Computed values

Task: estimate the the RPA on formation and cohesion (on PBEsol's orbitals) result for Zr₂Ir in I4/mcm (remark: from hcp Zr).
Answer: formation energy by the RPA -0.68 eV per atom

Q: What does HSE06 hybrid DFT give for δ-GaSe in P63mc?
A: The computed least direct gap is 1.87 eV.
Experimentally, GaSe (P63mc) has a band gap of 3.0 eV (film, 2 layers, 77 K, scanning tunnelling spectroscopy).

Q: What does r2SCAN+rVV10 give for FeBrCl in P2/m?
A: The formation energy is -0.92 eV/atom.

Task: estimate the r2SCAN meta-GGA result for Sr4Ni2V2O11 in R32.
Answer: largest atomic moment 1.50 μB, magnetisation 0.00 T and lead of parallel spins over the best other order -146.1 meV per magnetic atom

Task: estimate the r2SCAN+D4 result for C2H3O2Br in P21.
Answer: density 2.07 g/cm³ and energy above competing phases 331 meV/atom

Q: What does r2SCAN+rVV10 give for vanadium triiodide in P6₃/mcm?
A: The formation energy is -0.69 eV/atom.
Measurements on VI3 (phase not stated) find a formation enthalpy of -64.7 kcal/mol (298 K).

Task: estimate the r2SCAN meta-GGA result for NaZnN in P213.
Answer: formation energy -0.11 eV/atom

Task: estimate the r2SCAN meta-GGA result for Fe₄BP in Pmn2₁.
Answer: volume 10.2 Å³/atom